crystal & space group & case & functional & remark & result & experimental value \\
\hline
Zn₃CdMg₂S₆ & P3m1 & - & hybrid DFT (HSE06) & - & theoretical band gap 3.10 eV & - \\
HgCdMg₂S₂Se₂ & Pmm2 & biaxially strained by +3% in the (010) plane & DFT-PBEsol & - & volume 26.2 Å³/atom & - \\
Y4N2Br5Cl & Cm & - & DFT (r2SCAN) & - & mean distance from Cl to its 3 nearest neighbours 2.771 Å; mean distance from Br to its 3 nearest neighbours 2.948 Å & - \\
CuPt-ordered AlInP₂ & R3m & biaxially strained by -1% in the (0001) plane & DFT (r2SCAN) & - & volume 22.6 Å³/atom & - \\
Pb₅Si₂C & P3m1 & - & HISS & doubtful & density of states within about 0.2 eV of the Fermi level 0.276 states/eV per atom & - \\
SnMgN₂ & I4̄2d & - & RPA@r2SCAN & - & formation energy -0.47 eV/atom & - \\
SbF3 & Ama2 & at 1.5 GPa & r2SCAN+D3(BJ) & - & lowest optical phonon at the zone centre (negative if imaginary) 61.51 cm⁻¹ & - \\
Ta₄Ti & R3̄m & - & MACE-MPA-0 (machine-learned potential) & - & bulk modulus 167 GPa & - \\
BaSe & P63/mmc & - & DD-RSH-CAM & - & theoretical band gap 3.05 eV & BaSe (Fm-3m): band gap = 3.6 eV \\
MgNi₂IrB & P4/mmm & - & HSEsol & without LO-TO splitting & highest zone-center phonon frequency 747 cm-1 & - \\
GaScN₂ & P4/nmm & - & vdW-DF & doubtful: it includes the strain energy of another functional's geometry & formation energy -1.11 eV/atom & - \\
Ta10MoW & C2/m & - & r2SCAN+D3(BJ)-ATM & - & density of states within about 0.4 eV of the Fermi level 1.087 states/eV per atom & - \\
YLaMg & I4mm & - & DFT-PBEsol & - & density of states within about 0.4 eV of the Fermi level 1.173 states/eV per atom; shear modulus (Hill average) 24.47 GPa; Young's modulus (Hill average) 60.17 GPa; highest zone-centre vibration of the computed cell 219.0 cm⁻¹; energy of mixing from MgLa2 and MgY2 in the P4/mmm structure -1.262 meV/atom; Poisson's ratio (Hill average) 0.230 & - \\
InNaRb₂I₄ & P2/m & - & PET-OMAD-S+D3(BJ) (machine-learned potential) & - & bulk modulus 17 GPa & - \\
CdMgGe₂P₄ & I4̄ & - & DFT-PBEsol & - & hole mass (harmonic mean over directions) 0.244 m_e; shear modulus (Hill average) 33.48 GPa; Young's modulus (Hill average) 86.80 GPa; elastic constant C11 106.3 GPa; elastic constant C12 54.44 GPa & - \\
Ag₂ScLaF₈ & I4/mmm & - & DFT-PBEsol & - & shear modulus (Hill average) 25.74 GPa; Young's modulus (Hill average) 70.21 GPa; highest zone-centre vibration of the computed cell 450.4 cm⁻¹; Poisson's ratio (Hill average) 0.364; longitudinal speed of sound in a polycrystal 4.707 km/s; transverse speed of sound in a polycrystal 2.177 km/s & - \\
Cu2Sc2S3Te & C2 & - & PET-OMat-S (machine-learned potential) & - & formation energy -1.08 eV/atom & - \\
VTiS₄ & P2/m & in the HfVS₄ lattice & rVV10 & - & lowest optical phonon at the zone centre (negative if imaginary) -98.79 cm⁻¹ & - \\
CuPdSr₂ & R3m & - & DFT-PBEsol & - & density of states within about 0.2 eV of the Fermi level 0.650 states/eV per atom; mean Fermi velocity 4.608 10⁵ m/s & - \\
Bi₂Ti₄SbAs₅ & Pm & - & DFT-PBEsol & - & density of states within about 0.4 eV of the Fermi level 0.359 states/eV per atom; shear modulus (Hill average) 60.11 GPa; Young's modulus (Hill average) 152.2 GPa; highest zone-centre vibration of the computed cell 318.4 cm⁻¹; energy of mixing from Ti2BiSb3 and Ti2BiAs3 in the Fmm2 structure 6.733 meV/atom; Poisson's ratio (Hill average) 0.266 & - \\
Al₄GaN₅ & Imm2 & -0.5% strain applied along the [100] axis & DFT-PBEsol & - & lowest optical phonon at the zone centre (negative if imaginary) 153.2 cm⁻¹; mean lattice thermal conductivity at 300 K 105.6 W/(m K); mean lattice thermal conductivity at 300 K with a single isotope of each element 109.0 W/(m K) & - \\
ZrIn₂MgN₄ & I4̄2m & - & DFT-PBEsol & without LO-TO splitting & highest zone-center phonon frequency 681 cm-1 & - \\
In₆N₂P₃As & P3m1 & - & hybrid DFT (HSE06) & without LO-TO splitting & highest zone-center phonon frequency 538 cm-1 & - \\
Zn₂InNi₂Ca & P3̄m1 & - & DFT (r2SCAN) & - & lowest optical phonon at the zone centre (negative if imaginary) 95.81 cm⁻¹ & - \\
Sn₂Zn₂As₃Sb & C2 & biaxially strained by -2.4% in the (001) plane & PET-MAD-S 1.6 (machine-learned potential) & without LO-TO splitting & highest zone-center phonon frequency 242 cm-1 & - \\
Mg3BN3 & P4/mmm & - & MACE-MPA-0 (machine-learned potential) & without LO-TO splitting & highest zone-center phonon frequency 1762 cm-1 & - \\
InZnY₂ & I4/mmm & - & LDA (VWN) & - & density of states within about 0.4 eV of the Fermi level 0.705 states/eV per atom & - \\
VRbCl₃ & P6₃/mmc & - & PBEsol+DMFT & not the ground state & largest lasting moment of a d shell in the paramagnet 2.948 μB; largest instantaneous moment of a d shell 3.025 μB & - \\
Al₅Si & Cmmm & - & DFT-PBEsol & - & lowest optical phonon at the zone centre (negative if imaginary) 127.1 cm⁻¹ & - \\
Al₃B₂P₃As₂ & R3m & biaxially strained by -1.5% in the (0001) plane & MACE-MPA-0 (machine-learned potential) & - & volume 17.7 Å³/atom & - \\
WTa₃ & Pm3̄n & - & HSEsol+SOC & - & volume 17.4 Å³/atom & - \\
Pt₅ScS & P4/mmm & - & SevenNet-l3i5 (machine-learned potential) & - & shear modulus (Hill average) 52.70 GPa; Young's modulus (Hill average) 145.4 GPa; elastic constant C11 265.4 GPa; elastic constant C12 186.8 GPa; elastic constant C13 151.8 GPa; elastic constant C33 306.8 GPa & - \\